With r2SCAN+rVV10, we obtain for a (100) film of NaFeAs (about 14 Å thick (on the ordered crystal's own axes)) (remark: doubtful) a calculated band gap of 0.00 eV.
As measured, bulk BaS (NaCl structure, Fm-3m) has a band gap of 3.81 eV (2 K, indirect, X-Gamma). Calculations on the NaCl-type barium sulphide (110) surface (13.3 Å thick layer) with PBE0@PBE yield a calculated band gap of 3.50 eV.
As measured, CdZnSe2 (alloy, F-43m) has a band gap of 2.1 eV (experimental value quoted from Adachi's 2009 compilation). Calculations on trigonal CdZnSe2 (space group P3m1) with HSE06 yield a calculated band gap of 1.94 eV.
Calculations on the orthorhombic TiSiGe (110) surface (space group F222) (8.4 Å thick layer) with PW91 yield a calculated band gap of 0.00 eV.